formula	symmetry	case	theory	remark	result	measured
Gd3TaO4N2	Cmc21	-	HSE06	-	calculated minimum direct band gap 4.24 eV; calculated band gap with SOC 4.18 eV; crystal density 8.39 g cm⁻³; ΔE vs. competing phases 78 meV per atom	-
L12 MnNi3	Pm-3m	(100) surface	r²SCAN	-	specific surface energy 2.48 J m⁻²	-
TiGe6NbMoF24	C2/c	pH: 7	a Pourbaix diagram (r²SCAN+U+rVV10, with tabulated energies of ions and oxides)	-	aqueous decomposition free energy ΔG_pbx at 1.23 V and pH 7 1.11 eV per atom; fraction of non-O, non-H atoms dissolved or released as gas at pH 7 and 1.23 V 94 %; volume of oxygen-bearing solid decomposition products relative to the original volume at 1.23 V and pH 7 0.1	-
Ag7Nb8O24	Pm	-	r²SCAN	the magnetic order is undecided	net spin moment 0.03 Bohr magnetons per atom	-
cubic BaVO3	-	double counting: following, kelvin: 600	r²SCAN+DMFT at 600 K	-	relative DMFT spectral weight of the magnetic ions at the poorer gap edge (taken as 0 for no gap or a gap set by a wide band) 0.00 %	-
BaSr(CN2)2	P4/nbm	-	PBEsol ΔSCF, scaled to measurement	-	predicted lowest Ce³⁺ 4f → 5d excitation energy 2.56 eV	-
Ca2NiPdGe2	P-4m2	-	r²SCAN	-	formation energy per atom -0.62 eV per atom	-
Ni4SnGe	P21/m	(10-1)-oriented surface, no spin	r²SCAN	-	specific surface energy 1.29 J m⁻²	-
Al2Ge3O9	P2/m	-	HSE06	-	formation energy per atom -2.21 eV per atom	-
PtCu2Ag5	P4/mmm	(100)-oriented surface	r²SCAN	-	specific surface energy 1.22 J m⁻²	-
Rb3GdSc2O6	P6322	-	r²SCAN	-	formation energy per atom -2.89 eV per atom	-
NaGaO2	Pnma	-	r²SCAN+rVV10	-	atomic volume 10.7 A^3/atom	NaGaO2 (Pna21): volume = 13.12 Å³/atom (diffraction)
Li3CuAl2O4F2	P63/mmc	-	HSE06	-	calculated minimum direct band gap 4.16 eV	-
Nb7N9	P3121	-	r²SCAN	-	bulk elastic modulus 260 GPa	-
Hf6Co16Ga7	Fm-3m	-	r²SCAN	-	formation energy per atom -0.32 eV per atom	-
TlMg3Te24O52	R3	no spin	r²SCAN	-	crystal density 5.85 g cm⁻³; cohesive energy 3.82 eV per atom	-